First-principles data

## cubic intermetallic Al3Fe [Pm-3m], (110) in-plane biaxial strain of -3.6%
PET-OMAD-S (machine-learned potential) results
volume: 12.8 Å³ per atom

## monoclinic Ru2GeSi [P21], uniaxially strained by -0.75% along [010]
PET-OMat-S (machine-learned potential) results
volume: 13.9 Å³ per atom

## 4H-ZnS, (0001) in-plane biaxial strain of -1.5%
DFT-PBE results
volume: 19.8 Å³ per atom
experiment: unstrained ZnS (4-layer polytype, P63mc): volume 19.81 Å³/atom (diffraction)

## trigonal Sn2ZrS2Se4 [P3m1]
rev-vdW-DF2 results
volume: 24.8 Å³ per atom

## orthorhombic indium gold oxide InAu3O2 [Pmma], uniaxially strained by +0.75% along [001]
PET-OMat-S (machine-learned potential) results
volume: 19.9 Å³ per atom

## monoclinic GeSiN2O [P21], (001) in-plane biaxial strain of +1.2%
DFT-PBEsol results
volume: 13.1 Å³ per atom

## cubic lithium tantalum niobium oxide Li2TaNbO6 [Fm-3m], 5 GPa
MACE-MPA-0 (machine-learned potential) results
volume: 12.3 Å³ per atom

## TiSi2O6 [C2]
DFT-PBE results
volume: 15.1 Å³ per atom

## monoclinic intermetallic Zr2NbV2Re [C2/m], (010) in-plane biaxial strain of -3%
DFT-PBEsol results
volume: 16.7 Å³ per atom

## 1T-HfSe2
PBE+D3(BJ) results
volume: 24.2 Å³ per atom

## cubic intermetallic YHg [Pm-3m]
DFT-r2SCAN results
volume: 25.4 Å³ per atom
experiment: volume 24.92 Å³/atom (diffraction)

## Sr2TiMoO6 [I4/m], +2% biaxial strain in the (110) plane
MACE-MPA-0 (machine-learned potential) results
volume: 13.1 Å³ per atom

## monoclinic cobalt nickel silicide Co3NiSi8 [C2/m], uniaxially strained by -3.6% along [001]
DFT-PBEsol results
volume: 12.4 Å³ per atom

## orthorhombic Ca2Li2SbAs [Pmm2], uniaxially strained by -2.4% along [100]
PET-MAD-S 1.6 (machine-learned potential) results
volume: 23.0 Å³ per atom

## rhombohedral Li2SbNbO6 [R-3]
DFT-PBE results
volume: 10.8 Å³ per atom

## tetragonal SnHfSrBaO6 [P4/n]
SevenNet-l3i5 (machine-learned potential) results
volume: 14.3 Å³ per atom